A15 Nb3Si in Pm-3n, uniaxial [110] strain of +1% | optB86b-vdW | calculated energy gap: 0.00 eV [experiment: unstrained Nb3Si (Pm-3n): band gap = 0 eV (a metal, no gap)]
NaAlS2 in I-42d | DFT (LDA) | E_f: -1.37 eV/atom
wurtzite InSb in P6_3mc, [1-100]–[0001] shear strain: +3.6% | DFT-r2SCAN (remark: doubtful: the gap is so narrow that the bands may be crossed or inverted) | calculated energy gap: 0.07 eV [experiment: unstrained InSb (cubic, F-43m): band gap = 0.18 eV (300 K)]
SrCd2InSn in Fmm2 | DFT (LDA) | near-Fermi-level density of states (DOS, window half-width ≈ 0.4 eV): 0.255 states/eV per atom
Ga2AuBaSi in I4mm | PET-OMat-S (machine-learned potential) | E_f: -0.50 eV/atom
Ru2CaGeAs in I4mm, (100) in-plane biaxial strain of -0.5% | PET-OMat-S (machine-learned potential) | E(ε) − E(0): 0.561 meV atom⁻¹ | mean in-plane normal stress in the tension-positive convention: -0.989 GPa
Co2Fe2MnSc in Imm2 | DFT-r2SCAN | mass density: 6.791 g/cc | mean nearest-neighbour distance: 2.543 angstrom | length of lattice vector a: 4.826 angstrom | unit-cell parameter b: 4.910 angstrom | unit cell dimension c: 6.800 angstrom | average bond length from Fe to its 6 closest atoms: 2.431 angstrom
GeSbAs2 in Cm | SG4 (remark: doubtful: it relaxed to a cell whose proportions differ from the given one's by over 8%) | near-Fermi-level density of states (DOS, window half-width ≈ 0.2 eV): 0.429 states/eV per atom | ⟨vF⟩: 9.956 10⁵ m/s